compound  symmetry  functional  volume [Å³/atom]  lab value
tin difluoride  P4/nmm  r2SCAN  21.4  SnF2 (P212121): volume = 18.11 Å³/atom (diffraction)